Simulation summary

Formula, Symmetry, System, Functional, Volume [Å³/atom], measured
orthorhombic PdTiGe, Pnma, -0.5% biaxial strain in the (100) plane, r²SCAN, 15.4, "unstrained PdTiGe (P-62m): volume = 15.52 Å³/atom (293 K, diffraction)"
MoCrPt6, P4/mmm, -, r²SCAN, 15.1, -